Computed values

r²SCAN run on Co4YB (P6/mmm) finished: DOS near E_F (about ±0.4 eV) = 0.866 states/eV per atom, spin polarisation of the electronic states near the Fermi level = -60.46 %, largest atomic spin magnetic moment = 1.859 μB [experimental value: ordered moment = 1.6 μB (for Co, the larger of two different cobalt moments)]
WC run on SiAl2 (P-3m1), neutral Al-on-Si antisite defect, supercell of 27 atoms finished: DOS near E_F (about ±0.4 eV) = 0.413 states/eV per atom
r²SCAN run on Mo2Nb2TiN5 (P3m1), neutral Nb vacancy (site 1 of 2), supercell of 40 atoms finished: DOS near E_F (about ±0.4 eV) = 0.371 states/eV per atom
rev-vdW-DF2 run on Ni6Pt2GeSi3 (Pm), As on the Si site (site 1 of 3), substitution level 1/6 finished: DOS near E_F (about ±0.4 eV) = 0.344 states/eV per atom
optB86b-vdW run on NaAu2 (Fd-3m), Cd substituting for Na, 1 in 8 finished: DOS near E_F (about ±0.4 eV) = 0.262 states/eV per atom
GGA-PBE run on SnCd2Se3 (P-3m1), Sb on the Sn site, substitution level 1/4 finished: DOS near E_F (about ±0.4 eV) = 0.135 states/eV per atom
r²SCAN run on AlIr (P3m1), neutral Ir vacancy (site 1 of 4), -3% biaxial strain in the (0001) plane, 32-atom supercell finished: DOS near E_F (about ±0.4 eV) = 0.469 states/eV per atom
GGA-PBEsol run on Ga4In5LaLu2 (Pmm2) finished: DOS near E_F (about ±0.4 eV) = 0.428 states/eV per atom
DFT-LDA run on FeMn3 (Pm-3m) finished: DOS near E_F (about ±0.4 eV) = 1.443 states/eV per atom, polycrystalline shear modulus in the Voigt-Reuss-Hill approximation = 162.7 GPa, polycrystalline Young's modulus (Hill) = 420.7 GPa, Voigt-Reuss-Hill Poisson ratio ν_VRH = 0.293, v_L (polycrystal) = 7.769 km/s, polycrystalline transverse sound velocity = 4.206 km/s
DFT-LDA run on fluorite-type CoSi2, Zn on the Co site, substitution level 1/8 finished: DOS near E_F (about ±0.4 eV) = 0.255 states/eV per atom
GGA-PBEsol run on MoReWS6, 2D sheet finished: DOS near E_F (about ±0.4 eV) = 0.476 states/eV per atom
rVV10 run on WNbS4 (P-6m2), P on the S site (next to 3 W), doped with 25% phosphorus finished: DOS near E_F (about ±0.4 eV) = 0.219 states/eV per atom
GGA-PBEsol run on Al3Hf (C2/m), Ti on the Hf site, substitution level 1/8 finished: DOS near E_F (about ±0.4 eV) = 0.283 states/eV per atom
DFT-LDA run on orthorhombic PdS2, neutral S-on-Pd antisite defect, supercell of 24 atoms finished: DOS near E_F (about ±0.4 eV) = 0.199 states/eV per atom
rSCAN run on Mo2WNbS8 (Pmm2) finished: DOS near E_F (about ±0.4 eV) = 0.283 states/eV per atom
GGA-PBEsol run on pyrite-type PdSb2(111), 11.2 Å thin film finished: DOS near E_F (about ±0.4 eV) = 0.446 states/eV per atom
PBE+D3(BJ) run on MoTaS2Te2 (P-6m2), neutral S vacancy, supercell of 24 atoms (remark: doubtful) finished: DOS near E_F (about ±0.4 eV) = 0.348 states/eV per atom
optB88-vdW run on Pt5S4Se6 (P1), neutral Pt vacancy (site 4 of 5), supercell of 30 atoms finished: DOS near E_F (about ±0.4 eV) = 0.328 states/eV per atom
r²SCAN run on MoTiS2Se2 (P3m1), Bi on the Ti site, substitution level 1/4 finished: DOS near E_F (about ±0.4 eV) = 0.272 states/eV per atom
WC run on InAu2Lu (Fm-3m), Pb on the In site, substitution level 1/8 finished: DOS near E_F (about ±0.4 eV) = 0.363 states/eV per atom
WC run on Al4Mg3 (C2/m), Zn on the Al site (next to 6 Al and 6 Mg), doped with 8.33% zinc (remark: doubtful: the cells may differ in a second way, such as a distortion that only some of them made, so their differences needn't come from the stated change) finished: DOS near E_F (about ±0.4 eV) = 0.390 states/eV per atom
GGA-PBEsol run on CdCuBe4 (F-43m) (remark: doubtful) finished: DOS near E_F (about ±0.4 eV) = 0.152 states/eV per atom
GGA-PBEsol run on Mo2TaNb (I4/mmm), neutral Mo-on-Ta antisite defect, -3% biaxial strain in the (001) plane, 32-atom supercell finished: DOS near E_F (about ±0.4 eV) = 0.608 states/eV per atom
revTPSS run on W2S3O3 (Fmmm) finished: DOS near E_F (about ±0.4 eV) = 0.307 states/eV per atom
DFT-LDA run on CoNi3Si8 (Cmmm), Ge substituting for Si (next to 2 Co, 2 Ni and 6 Si), 1 in 16 finished: DOS near E_F (about ±0.4 eV) = 0.209 states/eV per atom
r²SCAN run on WGe (P213) finished: DOS near E_F (about ±0.4 eV) = 0.561 states/eV per atom
r²SCAN run on BiSn4Ga2Au4Sb (P-42m) (remark: doubtful) finished: DOS near E_F (about ±0.4 eV) = 0.460 states/eV per atom
BLYP run on Na4MgAu (I422), Mn substituting for Mg, 1 in 4 finished: DOS near E_F (about ±0.4 eV) = 0.431 states/eV per atom, spin polarisation of the electronic states near the Fermi level = -13.73 %, total spin moment per cell = 4.127 μB, largest atomic spin magnetic moment = 4.200 μB
r²SCAN run on InC (Fm-3m), neutral B interstitial, supercell of 32 atoms finished: DOS near E_F (about ±0.4 eV) = 0.481 states/eV per atom
LAK run on 4H hexagonal Ag, substitutional Pt (site 2 of 2), doped with 25% platinum finished: DOS near E_F (about ±0.4 eV) = 0.344 states/eV per atom
GGA-PBE run on Ni6PGaSn (P-6) finished: DOS near E_F (about ±0.4 eV) = 0.325 states/eV per atom, enthalpy of mixing ΔH_mix from the P-62m end members Ni6PSn2 and Ni6PGa2 = -0.192 meV per atom
DFT-LDA run on Co2Hf3Si3 (Cmcm) finished: DOS near E_F (about ±0.4 eV) = 0.729 states/eV per atom